First-principles data

1. tungsten ditelluride in #31: PET-MAD, harmonic, on a structure that the potential relaxed and DFT didn't (remark: without LO-TO splitting) highest zone-center phonon frequency 231 cm-1
2. hexagonal Laves phase Os2Y: PBEsol formation energy -0.3 eV/atom; vs measured: formation enthalpy -74.4 kJ/mol (powder, direct synthesis calorimetry at 1473 K)
3. monoclinic tungsten dioxide: BLYP net magnetic moment 0.0 μB/atom
4. rhombohedral praseodymium aluminate: r2SCAN+rVV10 isotropic shear modulus 125 GPa, isotropic Young's modulus 312 GPa, isotropic Poisson's ratio 0.253, elastic constant C11 375 GPa, elastic constant C12 144 GPa, elastic constant C13 104 GPa
5. osmium digermanide in #12: PBE volume 16 Å³/atom
6. body-centered cubic silver phosphate: SCAN lattice constant a 6.001 Å; vs measured: a = 6.01 Å (H2_1, diffraction)
7. SbSeI in Pnma: MS2 (remark: without LO-TO splitting) highest zone-center phonon frequency 216 cm-1; vs measured: SbSeI (Pnma): highest zone-centre phonon 207 cm⁻¹ (film, Raman)
8. tetragonal iron telluride in #129: BLYP (remark: it relaxed far from the starting structure) volume 58 Å³/atom; vs measured: FeTe (P63/mmc): volume 17.67 Å³/atom (diffraction)